Calculated properties

When LiCrSi2O6 (P21/c) is measured, the Néel temperature is 11 K (roughly, from the magnetic susceptibility, on a single crystal).
Task: estimate the r2SCAN+U result for LiCrSi₂O₆ (space group C2/c).
Answer: Néel temperature 4.5 K, T_MF 6.5 K, Θ_CW -2.3 K, bandwidth of the spin-wave dispersion 1.5 meV, maximum magnon velocity 0.47 km s⁻¹ and minimum spin-wave velocity 0.23 km s⁻¹